At the mBJ level, CaZn3O4 (Amm2) (+2% biaxial strain in the (010) plane, other dimensions held) shows an average electron effective mass of 0.40 m₀.
At the r²SCAN level, Ga2BSbAs2 (P3m1) shows an enthalpy of formation of -0.16 eV per atom.
At the r²SCAN level, TiNbN₂ (Pmm2, #25) (on the lattice of TiWN2) shows a mean nearest-neighbour distance of 2.151 Å and an average nearest-neighbor distance at the 6-coordinate Nb site of 2.177 Å.
At the LDA level, breithauptite (NiSb) (+2% uniaxial strain along [0001]) shows an average volume per atom of 16.4 Å3/atom. When unstrained NiSb (P63/mmc) is measured, the volume is 17.28 Å³/atom (diffraction).
At the PBEsol level, defect chalcopyrite HgAl₂S₄ shows an enthalpy of formation of -0.86 eV per atom.
According to HSEsol, KLaTi2O6 (Fm-3m) (on the lattice of KLaHf2O6) has a calculated E_g (direct) of 2.752 eV.
According to rVV10, Ge₃BrI₅ (P3m1, #156) has an average volume per atom of 35.5 Å3/atom.
According to rSCAN, Ge3As4 (I-43d) has a calculated electronic band gap of 0.00 eV.
At the rev-vdW-DF2 level, Ge4S2SeTe (Pm) (Pm order with 67% unlike pairs) shows an average volume per atom of 23.5 Å3/atom.
At the r²SCAN level, LiFeSiO₄ (Pnma, #62) shows a calculated k-mesh bandgap (can be wider than the actual bandgap, values under 0.1 eV given as 0) of 1.93 eV.
At the PBE level, MgZn₅O₆ (R3, #146) (-1% biaxial strain in the (0001) plane) shows a direction-averaged hole mass m_h (harmonic mean) of 0.636 m₀.
According to PBEsol, LuAlO₃ (Imma, #74) has an average electron effective mass of 0.61 m₀.
According to CHGNet 0.3.0 (machine-learned potential), Pt₅NiSi₃ (Amm2, #38) (-1% biaxial strain in the (001) plane) (remark: doubtful: it relaxed to a cell whose proportions differ from the given one's by over 8%) has an average volume per atom of 14.6 Å3/atom.
At the PBEsol level, fluorite-type CoSi₂ (+1.2% uniaxial strain along [111]) shows a lowest zone-centre optic mode frequency (negative when imaginary) of 332.9 cm⁻¹.
At the PBE level, GaAl₂N₃ (P3m1, #156) (-3% biaxial strain in the (0001) plane, other dimensions held) shows a mean nearest-neighbour distance of 1.880 Å, a minimum distance from Ga to its nearest neighbors of 1.901 Å and a d_max from Ga to its first coordination shell of 1.956 Å.
At the PBEsol level, In₂Al₃As₃Sb₂ (R3m, #160) shows an enthalpy of formation of -0.20 eV per atom.
According to GFN1-xTB (tight binding), GaN (R-3m) has a lowest zone-centre optic mode frequency (negative when imaginary) of 92.87 cm⁻¹.
According to PBEsol, BaSrHfSnO₆ (P4₂/mmc, #131) has an average electron effective mass of 0.34 m₀.
At the PBEsol level, ordered Ga₀.₅Al₀.₅N (P3m1, #156) (-1% biaxial strain in the (0001) plane) shows a unit-cell edge length a of 3.116 Å, a unit-cell parameter c of 10.24 Å, a crystallographic density D_x of 4.810 g/cm3, a mean nearest-neighbour distance of 1.904 Å, a minimum distance from Ga to its nearest neighbors of 1.919 Å and a d_max from Ga to its first coordination shell of 1.959 Å.
According to SCAN, WGeSi (Pmc21) (remark: doubtful: it includes the strain energy of another functional's geometry) has an enthalpy of formation of -0.08 eV per atom.
According to PBE+U, MnO₂ (Pa-3, #205) (no spin) (remark: doubtful: it includes the strain energy of another functional's geometry) has an E − E_FM (FM-initialized reference) of 2824 meV per Mn atom.
At the PBE level, YRe₂SiC (Cmcm, #63) (+3.6% shear strain between [010] and [001]) shows a calculated electronic band gap of 0.00 eV.
At the PBE level, LaY₃Al₈ (I-42d, #122) (remark: doubtful) shows a density of states N(E) averaged over approximately E_F ± 0.4 eV of 0.526 states/eV per atom.
At the SevenNet-0 (machine-learned potential) level, Ag₂In₄Sn (I4mm, #107) (+2.4% biaxial strain in the (100) plane) shows a strain energy per atom of 0.878 meV/atom and a mean in-plane normal stress in the tension-positive convention of 0.320 GPa.